Calculated properties

crystal & symmetry & system & theory & volume per atom [A^3/atom] & experimental value \\
\hline
RhCu4Al5 & C2/m & +3% biaxial strain in the (010) plane & HSE06 & 15 & - \\
tetragonal AgCuIn & I4/mmm, #139 & - & LDA & 17 & - \\
hexagonal Hf$_{6}$NiBi$_{2}$ & P-62m, #189 & - & PBEsol & 21 & - \\
tetragonal Pt$_{3}$PdCo$_{4}$ & P4mm, #99 & non-spin-polarized & LDA & 12 & - \\
MgGeAs2 & I-42d & - & MACE-MPA-0 (machine-learned potential) & 26 & - \\
rhombohedral Y$_{5}$Ti$_{3}$N$_{8}$ & R-3m, #166 & - & PBEsol & 12 & - \\
NbWMoSe6 & Cm & at 2 GPa & GFN1-xTB (tight binding) & 18 & - \\
orthorhombic AuPd$_{3}$ & Cmmm, #65 & external pressure of 1.5 GPa & MACE-MPA-0 (machine-learned potential) & 16 & - \\
cubic Mn$_{4}$Rh$_{4}$Ir$_{3}$PtSi$_{4}$ & P-43m, #215 & - & PBEsol & 13 & - \\
C14 TiCr$_{2}$ & - & (0001) in-plane biaxial strain of -1% & MS1 & 13 & unstrained TiCr2 (P63/mmc): volume = 14.05 Å³/atom (diffraction) \\
WPt5 & P4/mmm & - & PET-OMat-S (machine-learned potential) & 16 & - \\
orthorhombic Ti$_{3}$Sn & Pmmn, #59 & +1% [001] uniaxial strain & PBEsol & 17 & - \\
monoclinic Ba$_{3}$Zn$_{2}$Pb$_{2}$Si$_{2}$ & Cm, #8 & - & PBEsol & 29 & - \\
cubic TiCo & Pm-3m, #221 & - & vdW-DF & 14 & - \\
Ir2Ni2Cu2AlGa5 & I4mm & at 4 GPa & PET-OMAD-S (machine-learned potential) & 13 & - \\
hexagonal La$_{3}$ScSb$_{5}$ & P6$_{3}$/mcm, #193 & - & PBEsol & 27 & - \\